At the GGA-PBEsol level, a neutral zirconium-site vacancy (VZr) in ZrTi₂N₃ [P3̄m1, trigonal] (48 atoms/cell) shows a N(E) within ~0.4 eV of E_F of 0.357 states/eV per atom.
At the HSE level, a neutral tungsten antisite on the aluminum site (WAl) (next to 9 Al and 3 W) in WAl₅ [P1̄, triclinic] (supercell of 36 atoms, under tungsten-rich conditions) (remark: doubtful: it includes the strain energy of another functional's geometry) shows an E_form of 0.58 eV.
At the HSE level, the (010) facet of Ca₂MnO₄ (dicalcium manganate) [Pbam, orthorhombic] (4.6 Å thick film) shows a net spin moment of 0.43 μB per atom.
At the GGA-PBEsol level, the (110) surface of WRu2Al [Fm-3m] (10.7 Å film) shows a work function of 4.84 eV.
At the r²SCAN+rVV10 level, a cobalt-on-vanadium substitution (Co_V) in Nb₄VC₂N₃ [P3m1, trigonal] (substituted fraction x = 1/4) shows a substitution energy E_sub of 2.36 eV.
According to optB88-vdW, a neutral Te vacancy (next to 2 Ti and 1 Zr) in ZrTiTe4 [P2/m] (24-atom cell, from the pure elements) (remark: doubtful: it includes the strain energy of another functional's geometry) has an E_form of 1.98 eV.
At the EAM (force field) level, Pd₂₀Ag₃Au [I4/mmm, tetragonal] shows a G_VRH of 44.95 GPa, an E_VRH of 124.3 GPa, a maximum zone-centre vibrational frequency of the computational cell of 210.9 cm^-1, an E_mix (ref. Pd₅Au and Pd₅Ag, both P4/mmm) of -0.194 meV per atom, a ν_VRH of 0.383 and a polycrystalline longitudinal elastic wave velocity v_l of 4.411 km/s.
At the rev-vdW-DF2 level, an atomically thin sheet of triclinic niobium trisulphide (1-layer) shows an electron affinity χ of 4.74 eV.
At the rVV10 level, Pb3GeSe4 [Pm] shows a B_0 of 27 GPa.
At the GGA-PBEsol level, the (100) surface of Cu2Sb-type MnAlGe [P4/nmm] (3.8 Å film) (remark: doubtful) shows a degree of spin polarisation around E_F of -43.61 %.
At the LDA+U level, the (11-20) surface of KUF6 [R-3] (11.5 Å film) shows a highest spin moment of any atom of 0.834 μ_B.
According to PBEsol+DMFT, Ti substituting for Sn in alpha-SnO [P4/nmm] (1 in 16) has a largest screened d-shell local moment in the paramagnetic phase of 0.516 μ_B and a largest instantaneous d-shell moment m_inst of 1.281 μ_B.
At the GGA-PBEsol level, Ta₂C (ditantalum carbide) [Pnma, orthorhombic] shows a B_0 of 275 GPa.
According to HSE, Au₄Cu₄In (100) [I4/m, tetragonal] (12.1 Å thick film) (remark: doubtful: it includes the strain energy of another functional's geometry) has an E_surf of 1.03 J/m².
According to GGA-PBEsol, BaHOBr (010) [Pnma, orthorhombic] (8.6 Å thick film) has an E_surf of 0.27 J/m².
At the HSEsol level, KZnSb (112̄0) [P6̄m2, hexagonal] (9.0 Å thick film) shows a VBM depth below vacuum of 3.93 eV.
At the SOGGA level, the (110) surface of TaRu5Si4 [P4/mmm] (8.2 Å film) shows a N(E) within ~0.2 eV of E_F of 0.474 states/eV per atom.
According to GGA-PBEsol, Sr₄ZnIn₃ (110) [P4/mmm, tetragonal] (8.3 Å thick film) has a work function of 3.11 eV.
At the r²SCAN level, B₅N₄P [Imm2, orthorhombic] shows a ΔH_f of -0.83 eV atom⁻¹.
At the TM level, TiNb₂Mo₆ [P3̄1m, trigonal] shows a ΔH_f of -0.09 eV atom⁻¹.
According to rVV10, a germanium-on-bismuth substitution (GeBi) (site 1 of 2) in Bi₂InSb₃Te₉ [P3m1, trigonal] (substituted fraction x = 1/6) has a substitution energy E_sub of 0.60 eV.
According to r²SCAN, a neutral selenium-site vacancy (VSe) (site 2 of 2) in Sc₄GeSe₃ [I4/mmm, tetragonal] (32-atom cell, μ_i = μ_i(pure element)) has an E_form of 4.37 eV.
At the GGA-PBEsol level, a (001) film of TaPt2 (about 8 Å thick ({11-20} on the underlying hexagonal axes)) shows a lattice constant a of 4.494 Å, a b-axis lattice constant of 4.911 Å, a nearest-neighbor distance averaged over all atoms of 2.606 Å and a thickness between the outermost atoms of 7.131 Å.
At the MS-B86bl level, Hf₃Te₂ [I4/mmm, tetragonal] shows a N(E) within ~0.4 eV of E_F of 0.586 states/eV per atom.
At the HSE level, Ag₂GaS₃ (010) [Cc, monoclinic] (6.0 Å thick film) shows a work function of 6.69 eV.
According to HSE03, the (010) surface of InAl2Sb3 [Imm2] (13.3 Å film) has a VBM depth below vacuum of 5.02 eV.
At the GGA-PBEsol level, a sulfur-on-chlorine substitution (SCl) in Rb₄AuI₂Cl [P2/m, monoclinic] (substituted fraction x = 1/4) shows a substitution energy E_sub of 3.39 eV.
At the DFT-LDA level, a bromine-on-selenium substitution (BrSe) in a sheet of PtTa₂S₄Se₂ (substituted fraction x = 1/10) (remark: doubtful: it includes the strain energy of another functional's geometry) shows a substitution energy E_sub of -0.37 eV.
At the HSE level, an aluminum-on-germanium substitution (AlGe) (site 1 of 3) in La₂Ni₃RhGe₄ [C222, orthorhombic] (substituted fraction x = 1/12) shows a N(E) within ~0.4 eV of E_F of 0.457 states/eV per atom.
According to r²SCAN, a neutral sodium-site vacancy (v_Na) (site 1 of 2) in Na₂NiVF₇ [Imma, orthorhombic] (44 atoms/cell) (remark: not the ground state) has a mean outward relaxation of the nearest neighbours around the defect of 0.115 Å and a largest host-atom relaxation distance of 0.264 Å.
At the PBEsol+SOC level, CePd2Ge2 [I4/mmm] shows a N(E) within ~0.4 eV of E_F of 1.957 states/eV per atom, a highest spin moment of any atom of 0.387 μ_B and a magnitude of the largest atomic orbital magnetic moment of 0.404 μ_B. When it is measured, the ordered moment is 0.85 μB (ThCr2Si2-type tetragonal, powder, for Ce, 1.8 K, neutron diffraction).
According to r²SCAN, a palladium-on-copper substitution (PdCu) in Be₂CuGaTe₄ [I4̄2m, tetragonal] (substituted fraction x = 1/4) has a lattice constant a of 5.831 Å, a unit-cell parameter c of 11.79 Å, a ⟨d_NN⟩ (dopant site, 4-fold coordination) of 2.616 Å and a per-atom volume change ΔV/V_0 of 0.349 %.